Simulation summary

DD-r2SCANH gives strontium aluminate (space group Pnma, No. 62) a calculated direct gap E$_{g}$,dir of 7.792 eV. When SrAl2O4 (P21) is measured, the optical gap is 6.5 eV (onset of fundamental absorption in VUV spectra).
rigid-ion Morse (force field) gives Ba$_{3}$Sc$_{4}$O$_{9}$ (space group R$\bar{3}$m, No. 166) a Hill shear modulus of 64.24 GPa, an isotropic Young's modulus in the Voigt–Reuss–Hill (VRH) scheme of 165.5 GPa, an elastic modulus C$_{11}$ of 239.0 GPa, an elastic modulus C$_{12}$ of 88.10 GPa, an elastic modulus C$_{13}$ of 64.76 GPa and an elastic modulus C$_{33}$ of 258.1 GPa.
DFT-r2SCAN predicts that Pb5C4Ge (space group Cm) has a V/N of 21.0 Å^3/atom.
DFT-HSE06 predicts that PdSnS$_{2}$ (space group R$\bar{3}$m, No. 166) has an enthalpy of formation of -0.26 eV per atom.
r2SCAN+rVV10 gives CuMg2As2O8 (space group P-1) a maximum local spin moment of 0.700 Bohr magnetons.
TASK predicts that CaMg$_{2}$PAs (space group P3m1, No. 156) has a m$_{h}$* (harmonic average over directions) of 0.406 mₑ.
HISS+SOC predicts that HfReS$_{2}$Te$_{2}$ (space group P3m1, No. 156) has an electronic density of states near the Fermi level (within about 0.2 eV) of 0.281 states/eV per atom.
mBEEF gives Rb$_{2}$AgRhH$_{6}$ (space group P$\bar{3}$m1, No. 164) (-3% biaxial strain in the (0001) plane) an E$_{strained}$ − E$_{unstrained}$ of 5.716 meV per atom and an average in-plane stress (tensile positive) of -1.709 GPa.
TPSS predicts that TiAl$_{7}$ (space group P2/m, No. 10) (remark: doubtful) has an electronic density of states near the Fermi level (within about 0.2 eV) of 0.512 states/eV per atom.
r2SCAN+D4 gives carbon (space group Fd$\bar{3}$m, No. 227) (-1.2% uniaxial strain along [111]) a V/N of 5.6 Å^3/atom. In experiments on unstrained C (Fd-3m), the volume is 5.67 Å³/atom (diffraction).
vdW-DF-cx gives MgZn$_{5}$O$_{6}$ (space group P$\bar{3}$m1, No. 164) (at 12 GPa) a V/N of 9.2 Å^3/atom.
OFR2 gives ordered Ta$_{0.5}$Nb$_{0.5}$WC (space group Pm, No. 6) an electronic density of states near the Fermi level (within about 0.2 eV) of 0.396 states/eV per atom.
SG4 gives cobalt distannide (space group I4/mcm, No. 140) (-1.5% uniaxial strain along [110]) a V/N of 17.5 Å^3/atom. As measured, unstrained CoSn2 (I4/mcm) has a volume of 18.42 Å³/atom (diffraction).
SevenNet-0 (machine-learned potential) gives Pb4S2SeTe (space group P4mm) an enthalpy of formation of -0.50 eV per atom.
DFT-r2SCAN gives ordered MgSe$_{0.5}$Te$_{0.5}$ (space group P3m1, No. 156) (at 1.5 GPa) a lattice constant a of 4.344 Å, a c of 7.057 Å, a mass density of 3.675 g/cm3, an average distance from each atom to its closest neighbor of 2.603 Å, a minimum first-shell coordination distance d$_{min}$ of Se of 2.547 Å and a d$_{max}$ from Se to its first coordination shell of 2.601 Å.
PET-OMat-S (machine-learned potential) gives TaNi2In (space group Fm-3m) (remark: without LO-TO splitting) a top zone-centre optical mode of 193 1/cm.